First-principles data

* KCoFeO4 (I-4): r2SCAN net magnetic moment μ 0.00 Bohr magnetons per atom
* Ba2LaRuO6 (R-3): r2SCAN net magnetic moment μ 0.00 Bohr magnetons per atom
* MgBe2O3 (Cmc21): r2SCAN net magnetic moment μ 0.00 Bohr magnetons per atom
* BaNiN (Cmcm): r2SCAN+rVV10 net magnetic moment μ 0.00 Bohr magnetons per atom
* Ni6Fe3Si3O16 (R3m): r2SCAN (remark: the magnetic order is undecided) net magnetic moment μ 0.57 Bohr magnetons per atom
* ScTiSi (Pnma): PBE net magnetic moment μ 0.31 Bohr magnetons per atom
* SrCo2H7 (Cmmm): r2SCAN net magnetic moment μ 0.00 Bohr magnetons per atom
* scheelite-type barium tungstate (I41/a): PBE0 net magnetic moment μ 0.00 Bohr magnetons per atom
* chalcopyrite NaPN2 (I-42d): r2SCAN net magnetic moment μ 0.00 Bohr magnetons per atom
* RhTaO4 (I41md): PBE net magnetic moment μ 0.00 Bohr magnetons per atom
* BiCu2O4 (I41/a): r2SCAN+rVV10 net magnetic moment μ 0.00 Bohr magnetons per atom
* SrTaO2N (strontium tantalum oxynitride) (Cc): HSE06 net magnetic moment μ 0.00 Bohr magnetons per atom
* hexagonal plutonium trihydride (P63/mmc): r2SCAN net magnetic moment μ 0.00 Bohr magnetons per atom
* Pb2CoTaO6 (I4mm): r2SCAN net magnetic moment μ 0.40 Bohr magnetons per atom
* Lu4MgCo2Cd2 (P2/m): r2SCAN net magnetic moment μ 0.17 Bohr magnetons per atom
* LuCu3ZnS4 (Pmc21): r2SCAN net magnetic moment μ 0.00 Bohr magnetons per atom
* FeBr2 (iron(II) bromide) (C2/m): r2SCAN+U+rVV10 net magnetic moment μ 0.00 Bohr magnetons per atom [experiment: FeBr2 (P-3m1): saturation moment per atom = 1.416 μB (in a saturating field, 4.2 K, magnetization above the metamagnetic transition at 3.15 T)]
* CaZnSi (Pnma): LAK net magnetic moment μ 0.00 Bohr magnetons per atom
* LuGaBr (P-3m1): r2SCAN+rVV10 net magnetic moment μ 0.00 Bohr magnetons per atom
* CaMoO4 (Cmcm): r2SCAN net magnetic moment μ 0.00 Bohr magnetons per atom
* CaHI (P4/nmm): r2SCAN net magnetic moment μ 0.00 Bohr magnetons per atom
* NbOsB (Pnma): PBE net magnetic moment μ 0.00 Bohr magnetons per atom
* Li5CoO4 (Pmmn): r2SCAN net magnetic moment μ 0.00 Bohr magnetons per atom
* NbI5 (niobium pentaiodide) (P-1): r2SCAN+rVV10 net magnetic moment μ 0.00 Bohr magnetons per atom